hexagonal ZnSnN2 (zinc tin nitride) (P-6m2) was studied in PET-OMat-S (machine-learned potential) (remark: doubtful: it includes the strain energy of another functional's geometry), where its formation energy from the elements equals 0.7 eV/atom.
Within TPSS, monoclinic HfSiO4 (hafnium silicate) (P21) (remark: doubtful: it includes the strain energy of another functional's geometry) is found to have a formation energy from the elements of -3.1 eV/atom. In experiments on HfSiO4 (I41/amd), the formation enthalpy is -2050 kJ/mol (powder, 298 K, drop solution calorimetry).
Within PET-MAD-S 1.6+D3(BJ) (machine-learned potential), monoclinic Sc2GaAl2N5 (C2/m) is found to have a formation energy from the elements of -1.5 eV/atom.
tetragonal SnFe2F6 (P42/mnm) was studied in PBE+U, where its formation energy from the elements equals -2.6 eV/atom.
Within LAK, CoNi3Cu8 (Pm-3m) (remark: doubtful: it includes the strain energy of another functional's geometry) is found to have a formation energy from the elements of 0.6 eV/atom.
Within PBE, cubic Li3SbO4 (lithium orthoantimonate) (P-43m) is found to have a formation energy from the elements of -1.5 eV/atom.
Within PBE+D3, trigonal Cd5ZnS2Se4 (P3m1) is found to have a formation energy from the elements of -0.6 eV/atom.
YPbPS (P4/mmm) was studied in PBE, where its formation energy from the elements equals -1.0 eV/atom.
tetragonal BaSrZr2O6 (P4/mmm) was studied in r2SCAN, where its formation energy from the elements equals -3.6 eV/atom.
Within rev-vdW-DF2, monoclinic Sn5O6 (P21/c) is found to have a formation energy from the elements of -1.5 eV/atom.
Within r2SCAN+rVV10, L12 Pt3Zn (Pm-3m) (remark: doubtful: it includes the strain energy of another functional's geometry) is found to have a formation energy from the elements of -0.4 eV/atom.
rhombohedral Hf2Zr2C3N (R3m) was studied in LDA (remark: doubtful: it includes the strain energy of another functional's geometry), where its formation energy from the elements equals -1.4 eV/atom.
Within PBE+D3, trigonal Li2SnF6 (lithium hexafluorostannate) (P-31m) (remark: doubtful: it includes the strain energy of another functional's geometry) is found to have a formation energy from the elements of -2.8 eV/atom.
Within SevenNet-0 (machine-learned potential), tetragonal Hf2Ag (I4/mmm) is found to have a formation energy from the elements of -0.1 eV/atom.
Within r2SCAN, trigonal Cd2SeTe (P3m1) is found to have a formation energy from the elements of -0.6 eV/atom.
monoclinic Ni3Al4 (C2/m) was studied in LDA (remark: doubtful: it includes the strain energy of another functional's geometry), where its formation energy from the elements equals -0.4 eV/atom.
rhombohedral NbSiC2 (R3m) was studied in PBE, where its formation energy from the elements equals 0.1 eV/atom.
Sc2InAlN4 (P2/m) was studied in r2SCAN (remark: doubtful: it includes the strain energy of another functional's geometry), where its formation energy from the elements equals -1.3 eV/atom.
cubic Be4TeSe3 (P-43m) was studied in PBEsol, where its formation energy from the elements equals -0.7 eV/atom.
InAl2BP4 (P3m1) was studied in LDA, where its formation energy from the elements equals -0.2 eV/atom.
Within SevenNet-0 (machine-learned potential), trigonal HgTiNSb (P3m1) is found to have a formation energy from the elements of 0.1 eV/atom.
hexagonal InGaSSe (P-6m2) was studied in r2SCAN+rVV10 (remark: doubtful: it includes the strain energy of another functional's geometry), where its formation energy from the elements equals -0.7 eV/atom.
Within LAK, orthorhombic FeNiF4 (Cmmm) (remark: doubtful: it includes the strain energy of another functional's geometry) is found to have a formation energy from the elements of -2.6 eV/atom.
monoclinic In3Ga2AlAs6 (C2) was studied in AM05 (remark: doubtful: it includes the strain energy of another functional's geometry), where its formation energy from the elements equals -0.3 eV/atom.